Compound  Space group  System  Theory  Result  expt.
C$_{18}$H$_{14}$O$_{2}$Se$_{2}$  P$\bar{1}$  -  r2SCAN50  calculated E$_{g}$ (direct) 4.015 eV  -
GeSe$_{2}$ (germanium diselenide)  P4$_{1}$2$_{1}$2  -  PBEsol0  calculated E$_{g}$ (direct) 3.123 eV  GeSe2 (P21/c): band gap = 2.5 eV (crystalline)
R-phase BFO  -  +5.4% shear deformation between [0001] and [11$\bar{2}$0]  r2SCAN+rVV10  calculated E$_{g}$ (direct) 1.897 eV  -
KInS2  Pna21  +1% biaxial strain in the (100) plane  revPBE0  calculated E$_{g}$ (direct) 3.850 eV  -
Al$_{4}$Si$_{3}$GeO$_{14}$  R$\bar{3}$m  -  evGW@r2SCAN  calculated E$_{g}$ (direct) 6.429 eV; median energy of optical transitions 15.83 eV  -
GeS$_{2}$ (germanium(IV) sulfide)  P2$_{1}$/c  keeping the SiS$_{2}$ lattice  HSE06+D3  calculated E$_{g}$ (direct) 3.755 eV; hole effective mass m$_{h}$* harmonically averaged over directions 0.740 m0  -
Pb$_{2}$Sc$_{2}$O$_{5}$  P4/mmm  keeping the Ba$_{2}$Sc$_{2}$O$_{5}$ lattice  MN12-SX  calculated E$_{g}$ (direct) 1.928 eV  -
Al$_{3}$N$_{2}$As  Cmc2$_{1}$  biaxial ε$_{∥}$ = +0.75%, (001) plane  DD-r2SCANH  calculated E$_{g}$ (direct) 3.311 eV  -
Hg$_{2}$Cd$_{3}$Se$_{4}$Te  Imm2  biaxial ε$_{∥}$ = -2%, (100) plane  HSE06  calculated E$_{g}$ (direct) 0.534 eV  -
Cs$_{4}$Mg$_{2}$Cd$_{2}$BiSb$_{3}$  Fmm2  at 1.5 gigapascals  HSE06  calculated E$_{g}$ (direct) 0.754 eV  -
Ca$_{4}$N$_{2}$HBr  R$\bar{3}$m  -  LDA  calculated E$_{g}$ (direct) 2.181 eV  -
YAuOSe  Cmme  -  PBEsol  calculated E$_{g}$ (direct) 0.474 eV  -
hexagonal LiO  P63/mmc  -3% biaxial strain in the (10-10) plane  ωB97X  calculated E$_{g}$ (direct) 10.39 eV; E$_{strained}$ − E$_{unstrained}$ 11.77 meV/atom; average in-plane stress (tensile positive) -6.223 GPa  unstrained LiO (P63/mmc): optical gap = 3.0 eV (powder, 295 K, UV/Vis diffuse reflectance)
La$_{2}$YIn$_{3}$Se$_{6}$  C2/m  -  r2SCAN  calculated E$_{g}$ (direct) 1.560 eV  -
AlAsO$_{4}$ (aluminium arsenate)  Cmcm  keeping the AlNbO$_{4}$ lattice  sX-LDA  calculated E$_{g}$ (direct) 3.846 eV  -
Ga$_{2}$SeTe$_{2}$  Imm2  [100] axis strained by +2.25%, remaining dimensions unchanged  r2SCAN  calculated E$_{g}$ (direct) 1.410 eV  unstrained Ga2SeTe2 (defect zincblende with ordered vacancy planes, F-43m): band gap = 1.22 eV (optical transmission and reflectance)